Simulation summary

orthorhombic ordered Ge<sub>0.5</sub>Si<sub>0.5</sub>O<sub>2</sub> (space group Pmn2<sub>1</sub>, no. 31)
functional: DFT-LDA
volume: 8.4 Å³/atom

8H-ZnS (space group P6<sub>3</sub>mc, no. 186), +2% uniaxial strain parallel to [0001]
functional: Stillinger-Weber (force field)
volume: 19.9 Å³/atom
observed: unstrained ZnS (8-layer polytype, P63mc): volume = 19.71 Å³/atom (diffraction)

FeZn13 (space group C2/m), +1% biaxial strain in the (001) plane
functional: GGA-PBE
remark: doubtful
energy relative to the unstrained cell: 1.043 meV/atom

orthorhombic ordered Ba<sub>0.5</sub>Sr<sub>0.5</sub>HfO<sub>3</sub> (space group Imm2, no. 44), with the lattice vectors of BaSrTi<sub>2</sub>O<sub>6</sub>
functional: mBJ
mean electron effective mass: 0.66 m_e